Within r²SCAN, PdNiGe2 [P21/m] (uniaxial [001] strain of -3.6%, laterally clamped) is found to have a density of states N(E) averaged over approximately E_F ± 0.2 eV of 0.289 states/eV per atom, a strain energy of 12.63 meV per atom and a uniaxial stress (tension positive) of -7.841 GPa.
Within optPBE-vdW, Cu2CrI6 [R3] is found to have a density of states N(E) averaged over approximately E_F ± 0.2 eV of 0.942 states/eV per atom, a spin polarisation in the vicinity of the Fermi level of 28.78 % and a highest spin magnetic moment among all atomic sites of 2.995 μ_B.
Ge2Ga2Te5 [P-3m1] was studied in HSE12s, where its density of states N(E) averaged over approximately E_F ± 0.2 eV equals 0.271 states/eV per atom.
Zr6GaP2 [P-62m] (under biaxial strain of +3% in the (0001) plane, other dimensions fixed) was studied in PBEsol, where its density of states N(E) averaged over approximately E_F ± 0.2 eV equals 0.378 states/eV per atom, its strain energy equals 32.60 meV per atom and its average in-plane stress (σ_xx + σ_yy)/2 (tensile > 0) equals 8.766 GPa.
Mo2ZnN [P63/mmc] was studied in LDA, where its density of states N(E) averaged over approximately E_F ± 0.2 eV equals 0.407 states/eV per atom.
Ag6InSn [P-6m2] was studied in mTASK, where its density of states N(E) averaged over approximately E_F ± 0.2 eV equals 0.265 states/eV per atom.
Within vdW-DF3-opt1, Ag2CuIn2 [I4/mmm] is found to have a density of states N(E) averaged over approximately E_F ± 0.2 eV of 0.344 states/eV per atom.
Measurements on NaFeF3 (Pnma) find an ordered moment of 4.25 μB (for Fe, at 2 K, by neutron diffraction, on a powder). NaFeF3 [Cmcm] (uniaxial [010] strain of +2%, laterally clamped) was studied in LDA, where its density of states N(E) averaged over approximately E_F ± 0.2 eV equals 0.728 states/eV per atom, its spin polarisation in the vicinity of the Fermi level equals -100 %, its highest spin magnetic moment among all atomic sites equals 3.598 μ_B, its strain energy equals 1.557 meV per atom and its uniaxial stress (tension positive) equals 2.259 GPa.
Fe2NiZnP [P4/mmm] was studied in LDA (remark: not the ground state), where its density of states N(E) averaged over approximately E_F ± 0.2 eV equals 0.998 states/eV per atom, its spin polarisation in the vicinity of the Fermi level equals -40.30 % and its highest spin magnetic moment among all atomic sites equals 1.593 μ_B.
Within PBEsol, Pd6NiIn2 [C2/m] is found to have a density of states N(E) averaged over approximately E_F ± 0.2 eV of 0.601 states/eV per atom.
Within OFR2, TaCrIr6 [P4/mmm] is found to have a density of states N(E) averaged over approximately E_F ± 0.2 eV of 0.636 states/eV per atom, a spin polarisation in the vicinity of the Fermi level of 34.35 % and a highest spin magnetic moment among all atomic sites of 1.993 μ_B.
MnCo2Al [Fm-3m] (+1.5% (001) biaxial strain) was studied in r²SCAN, where its density of states N(E) averaged over approximately E_F ± 0.2 eV equals 0.732 states/eV per atom, its mean Fermi velocity ⟨v_F⟩ equals 2.491 10⁵ m/s, its spin polarisation in the vicinity of the Fermi level equals -17.42 % and its highest spin magnetic moment among all atomic sites equals 3.152 μ_B.
Au5Zn3 [P4/mmm] (+1% (001) biaxial strain) was studied in LDA, where its density of states N(E) averaged over approximately E_F ± 0.2 eV equals 0.231 states/eV per atom.
SrLaRu2Ge2 [P4mm] was studied in LDA, where its density of states N(E) averaged over approximately E_F ± 0.2 eV equals 0.731 states/eV per atom.
Au2CuSn [Fm-3m] was studied in r²SCAN, where its density of states N(E) averaged over approximately E_F ± 0.2 eV equals 0.256 states/eV per atom and its mean Fermi velocity ⟨v_F⟩ equals 9.739 10⁵ m/s.
Within revTPSS, Ta5Pd [P4/mmm] is found to have a density of states N(E) averaged over approximately E_F ± 0.2 eV of 0.983 states/eV per atom.